Computed values

ordered In0.5Ga0.5N (space group P-4m2, tetragonal), biaxially strained by -2% in the (001) plane by DFT (r2SCAN) -> computed electronic band gap 0.65 eV; vs experiment: In0.5Ga0.5N (alloy, wurtzite, P63mc): band gap 1.75 eV (film, 295 K, optical absorption)
ordered Sc0.25Ga0.25Al0.5N (space group Cm, monoclinic), at a pressure of 10 GPa by DFT (PBE) -> computed electronic band gap 3.23 eV
ordered Ge0.5Si2Sn0.5C2 (space group P3m1, trigonal), biaxially strained by +1.5% in the (0001) plane by DFT-LDA -> computed electronic band gap 0.00 eV
antifluorite Mg2Sn (space group Fm-3m), at 6 GPa by DFT (PBEsol) -> computed electronic band gap 0.00 eV; vs experiment: Mg2Sn (Fm-3m) at ambient pressure: band gap 0.36 eV
HINaRb (space group P4mm, tetragonal), ε_[001] = -1%, uniaxial by DFT (PBE) -> computed electronic band gap 3.26 eV
HfNbO4 (space group Pc, monoclinic) by HSEsol -> computed electronic band gap 0.00 eV
cubic caesium lead fluoride (space group Pm-3m, cubic), ε_[111] = +0.5%, uniaxial by PBE+D3(BJ) -> computed electronic band gap 2.81 eV
CdZn3S4 (space group P3m1), +2% biaxial strain in the (0001) plane by DFT (PBE) -> computed electronic band gap 1.65 eV; vs experiment: Cd0.25Zn0.75S (alloy, P63mc): band gap 3.2 eV (film, optical absorption)
zinc-blende GaAs (space group F-43m) by RPBE (remark: doubtful: the gap is so narrow that the bands may be crossed or inverted) -> computed electronic band gap 0.05 eV; vs experiment: band gap 1.42 eV (zincblende, 300 K, spectroscopic ellipsometry)
w-BN (space group P63mc), -2.4% uniaxial strain along [11-20] by PBE0 -> computed electronic band gap 7.12 eV; vs experiment: unstrained BN (hexagonal, P63/mmc): band gap 5.97 eV (single crystal)
ordered Hf0.6Zr0.4N (space group I4/mmm, tetragonal), applied [100]–[001] shear of +4.5% by DFT (r2SCAN) -> computed electronic band gap 0.00 eV
grattarolaite (Fe3PO7) (space group R3m), -0.75% biaxial strain in the (0001) plane by DFT (PBEsol) (remark: not the ground state) -> computed electronic band gap 0.15 eV
CsF6SnTl (space group P3m1, trigonal) by hybrid DFT (HSE06) -> computed electronic band gap 6.26 eV
MgO6Sn3Zn2 (space group P4mm, tetragonal) by rev-vdW-DF2 -> computed electronic band gap 0.00 eV
B3InP4 (space group P-43m, cubic) by PBE0 -> computed electronic band gap 1.42 eV
ordered AlSe0.75S0.25 (space group P3m1, trigonal) by DFT-LDA -> computed electronic band gap 1.13 eV